Calculated properties

We ran PBEsol+D3 on wurtzite ZnO in P63mc and found that its cell volume per atom is 11.7 A^3/atom. Experiment gives it a volume of 11.90 Å³/atom (298 K, diffraction).
When AlP3Sc2 in P-6m2 is calculated with DFT (PBE) (remark: doubtful: it includes the strain energy of another functional's geometry), the formation energy per atom is -1.00 eV atom⁻¹.
When AlFeLa2O6 in P4/mmm is calculated with LAK, the density of electronic states g(E) within roughly 0.2 eV on either side of the Fermi level is 0.229 states/eV per atom, the spin polarization near the Fermi level is -53.37 % and the maximum local spin moment is 2.284 μB.
When ordered In2S1.5Te1.5 in C2/m (at a pressure of 3 GPa) is calculated with DFT (LDA), the density of electronic states g(E) within roughly 0.2 eV on either side of the Fermi level is 0.198 states/eV per atom.
When Cs4F5Tl in C2/m is calculated with DFT (PBE) (remark: doubtful), the orientationally averaged effective hole mass (harmonic average) is 6.990 m_0.
We ran DFT (PBE) on ordered Sc0.5Ga0.5N in P4/mmm and found that its cell volume per atom is 10.8 A^3/atom.
When ordered In0.5Ga0.5Se in I222 (under uniaxial strain of +0.5% in the [010] direction) is calculated with DFT (PBEsol), the unit cell dimension a is 6.472 angstrom, the cell length b is 7.776 angstrom, the c is 7.788 angstrom, the density is 5.804 g cm⁻³, the mean nearest-neighbour distance is 2.660 angstrom and the minimum first-shell distance around Ga is 2.444 angstrom.
We ran PBE+U on BaMn2Nd2O7 in I4/mmm and found that its cell volume per atom is 13.4 A^3/atom.
When Sb2BP2As in Cm is calculated with PBE+D3(BJ), the density of electronic states g(E) within roughly 0.4 eV on either side of the Fermi level is 0.238 states/eV per atom.
When SiTa2V3 in P63/mmc is calculated with DFT (r2SCAN), the density of electronic states g(E) within roughly 0.4 eV on either side of the Fermi level is 0.972 states/eV per atom.
We ran r2SCAN+SOC on Ga2InNSb2 in P3m1 (remark: doubtful: it includes the strain energy of another functional's geometry) and found that its formation energy per atom is 0.24 eV atom⁻¹.
When CNTaW in R3m is calculated with MACE-MPA-0 (machine-learned potential), the cell volume per atom is 10.7 A^3/atom.
We ran DFT (LDA) on Au3SbSn in P2/m and found that its density of electronic states g(E) within roughly 0.2 eV on either side of the Fermi level is 0.336 states/eV per atom.
When Fe6SnGe2Si3 in P3m1 (+3.6% uniaxial strain along [0001]) is calculated with DFT (r2SCAN), the magnetic moment is 0.92 Bohr magnetons per atom.
When SiTiV in F-43m is calculated with DFT (LDA), the density of electronic states g(E) within roughly 0.2 eV on either side of the Fermi level is 1.238 states/eV per atom, the Fermi velocity averaged over the Fermi surface is 2.809 10⁵ m/s, the spin polarization near the Fermi level is -37.29 % and the maximum local spin moment is 1.904 μB.
When Ba2C6CdOs in Fm-3m is calculated with DFT (LDA), the density of electronic states g(E) within roughly 0.2 eV on either side of the Fermi level is 0.568 states/eV per atom.
When Ni in Fm-3m is calculated with DFT (PBEsol), the bulk modulus K is 228 GPa. When it is measured, the bulk modulus is 186 GPa (300 K).
When FeNiSi2 in P21 (-3% biaxial strain in the (001) plane) is calculated with MACE-MPA-0 (machine-learned potential), the cell volume per atom is 10.4 A^3/atom.
We ran PW91 on Au2CNa4Te in Amm2 (lattice fixed to that of Na4Au2CSe) and found that its calculated bandgap is 0.00 eV.
We ran DFT (PBE) on AlBiFe2O6 in R3 and found that its cell volume per atom is 11.3 A^3/atom.
When a two-dimensional (2D) nanosheet of O4TiV (ΔL/L0 = +1.5% along the in-plane direction orthogonal to a shortest lattice vector, other dimensions clamped) is calculated with DFT (PBEsol), the vacuum work function is 6.24 eV.
When ordered Ge0.25Si0.75 in P3m1 is calculated with DFT (PBEsol), the lowest optical phonon frequency at Γ (imaginary shown as negative) is 80.40 cm⁻¹.
When pyrite-type palladium diarsenide is calculated with WC, the lowest optical phonon frequency at Γ (imaginary shown as negative) is 88.62 cm⁻¹.
When aluminum antimonide in Cmcm is calculated with DFT (PBEsol), the formation energy per atom is 0.00 eV atom⁻¹. As measured, AlSb (F-43m) has a formation enthalpy of -50.4 kJ/mol, or -0.261 eV per atom.
We ran DFT (LDA) on Sr2HfTiO6 in C2/m and found that its conduction-band effective mass is 0.67 m_0.
When Ga3O6Y in R3 ((0001)-plane biaxial strain: -3%) is calculated with DFT (PBE), the unit cell dimension a is 5.091 angstrom, the c is 14.28 angstrom, the density is 6.124 g cm⁻³, the mean nearest-neighbour distance is 1.957 angstrom, the minimum first-shell distance around Y is 2.154 angstrom and the longest Y–X distance (X = first-shell neighbor) is 2.372 angstrom.
We ran DFT (LDA) on CoNi4Si10 in R-3m ((0001)-plane biaxial strain: +2.4%) and found that its strain component in the direction normal to (0001) is -1.400 %.
We ran AM05 on ordered Mg0.5Cd0.25Zn0.25O in Pm and found that its calculated lowest direct bandgap is 1.272 eV.
When SnZrGe2Si2N8 in Pm (-1.5% biaxial strain in the (010) plane) is calculated with DFT (PBE), the longest Sn–X distance (X = first-shell neighbor) is 2.045 angstrom and the strain component in the direction normal to (010) is 0.630 %.
When cubic perovskite cesium magnesium fluoride (under uniaxial strain of +1.5% in the [111] direction) is calculated with PBE+D3(BJ), the orientationally averaged effective hole mass (harmonic average) is 1.351 m_0, the E_strain is 0.982 meV atom⁻¹ and the stress along the uniaxial loading direction (positive for tension) is 1.780 GPa.
We ran DFT (PBEsol) on layered lithium cobaltate in R-3m (under uniaxial strain of +3% in the [0001] direction) and found that its unit cell dimension a is 2.803 angstrom, its c is 14.21 angstrom, its density is 5.042 g cm⁻³, its mean nearest-neighbour distance is 1.960 angstrom, its minimum first-shell distance around O is 1.910 angstrom and its longest O–X distance (X = first-shell neighbor) is 2.110 angstrom. Measurements on unstrained LiCoO2 (layered rhombohedral, R-3m) find a = 2.816, c = 14.053 Å (hexagonal setting, powder XRD). Measurements on unstrained LiCoO2 (layered, R-3m) find a density of 5.1 g/cm³ (theoretical density).
When Td-tungsten telluride (under uniaxial strain of -1% in the [010] direction) is calculated with r2SCAN+D3(BJ), the longest W–X distance (X = first-shell neighbor) is 2.829 angstrom and the ⟨ε⊥⟩ is 0.272 %.